First-principles data

rVV10 run on Sr2Bi2O5 (#62) finished: average volume per atom = 19.3 Å³/atom
vdW-DF3-opt2 run on CdO (#225) finished: average volume per atom = 13.1 Å³/atom [experimental value: volume = 12.95 Å³/atom (diffraction)]
RPBE run on CsPbI2Br (#62) finished: average volume per atom = 51.2 Å³/atom [experimental value: CsPbI2Br (P21/m): volume = 48.16 Å³/atom (295 K, diffraction)]
DFT-PBEsol run on TlBiS2 (#166) finished: average volume per atom = 26.2 Å³/atom [experimental value: volume = 26.59 Å³/atom (295 K, diffraction)]
r2SCAN+rVV10 run on Pb2Nb2O3(SeO3)4 (#15) finished: average volume per atom = 15.3 Å³/atom [experimental value: volume = 15.45 Å³/atom (293 K, diffraction)]
DFT-PBEsol run on Tl4CdI6 (#128) finished: average volume per atom = 35.4 Å³/atom [experimental value: volume = 37.20 Å³/atom (293 K, diffraction)]
optB86b-vdW run on NbS2Cl2 (#12) finished: average volume per atom = 21.6 Å³/atom [experimental value: volume = 21.75 Å³/atom (diffraction)]
PBE0 run on CoTiO3 (#148) finished: average volume per atom = 10.3 Å³/atom [experimental value: volume = 10.27 Å³/atom (diffraction)]
AM05 run on 3R-AgInO2 finished: average volume per atom = 14.7 Å³/atom [experimental value: volume = 14.63 Å³/atom (diffraction)]
HSE06+D3 run on rhombohedral S (#148) finished: average volume per atom = 22.4 Å³/atom [experimental value: volume = 23.56 Å³/atom (183 K, diffraction)]
PBE+D3 run on LiAlO2 (#92) finished: average volume per atom = 10.4 Å³/atom [experimental value: volume = 10.52 Å³/atom (diffraction)]
r2SCAN+rVV10 run on Mg3(BO3)2 (Pnnm) finished: average volume per atom = 9.2 Å³/atom [experimental value: volume = 9.29 Å³/atom (diffraction)]
BLYP run on PrPt2 (Fd-3m) finished: average volume per atom = 21.2 Å³/atom [experimental value: volume = 19.09 Å³/atom (diffraction)]
r2SCAN0 run on NaCeP2Se6 (P21/c) finished: average volume per atom = 26.1 Å³/atom [experimental value: volume = 25.52 Å³/atom (293 K, diffraction)]
r2SCAN+D3 run on C14 CaMg2 finished: average volume per atom = 27.6 Å³/atom [experimental value: volume = 28.62 Å³/atom (diffraction)]
r2SCAN+rVV10 run on β-Na2S2 (P63/mmc) finished: average volume per atom = 21.5 Å³/atom [experimental value: Na2S2 (R-3m): volume = 26.23 Å³/atom (diffraction)]
DFT-r2SCAN run on L10 FePt finished: average volume per atom = 13.9 Å³/atom [experimental value: volume = 13.80 Å³/atom (diffraction)]
r2SCAN0 run on SrBi2O6 (#162) finished: average volume per atom = 15.6 Å³/atom [experimental value: volume = 15.77 Å³/atom (diffraction)]
BEEF-vdW run on bcc Na finished: average volume per atom = 36.9 Å³/atom [experimental value: volume = 37.98 Å³/atom (78 K, diffraction)]
r2SCAN+D4 run on Na3MoO4Cl (#129) finished: average volume per atom = 16.2 Å³/atom [experimental value: volume = 16.66 Å³/atom (296 K, diffraction)]
r2SCAN-L run on Zr5Ge3 (#193) finished: average volume per atom = 19.9 Å³/atom
revPBE run on RbOs2O6 β-pyrochlore finished: average volume per atom = 15.0 Å³/atom [experimental value: volume = 14.37 Å³/atom (300 K, diffraction)]
AM05 run on MgIn2S4 (#74) finished: average volume per atom = 22.1 Å³/atom [experimental value: MgIn2S4 (Fd-3m): volume = 21.80 Å³/atom (diffraction)]
DFT-r2SCAN run on LaAu (Pnma) finished: average volume per atom = 27.6 Å³/atom
r2SCAN+rVV10 run on NaYTe4O10 (#133) finished: average volume per atom = 16.6 Å³/atom [experimental value: volume = 16.82 Å³/atom (298 K, diffraction)]
revTPSS run on grossite CaAl4O7 finished: average volume per atom = 12.6 Å³/atom [experimental value: volume = 12.42 Å³/atom (295 K, diffraction)]
optB86b-vdW run on spinel Si3N4 finished: average volume per atom = 8.4 Å³/atom [experimental value: Si3N4 (P63/m): volume = 10.39 Å³/atom (200 K, diffraction)]
r2SCAN-L run on Ti2AlC MAX phase (P63/mmc) finished: average volume per atom = 13.8 Å³/atom
HSE06+D3 run on columbite CoNb2O6 (remark: D3 may have made this false) finished: average volume per atom = 11.1 Å³/atom [experimental value: volume = 11.32 Å³/atom (diffraction)]
LAK run on YAu3 (Pmmn) finished: average volume per atom = 21.6 Å³/atom
PBE0 run on alpha-NbO2 finished: average volume per atom = 11.6 Å³/atom [experimental value: volume = 11.72 Å³/atom (diffraction)]
BLYP run on gamma-CuBr (F-43m) finished: average volume per atom = 25.3 Å³/atom [experimental value: volume = 23.09 Å³/atom (diffraction)]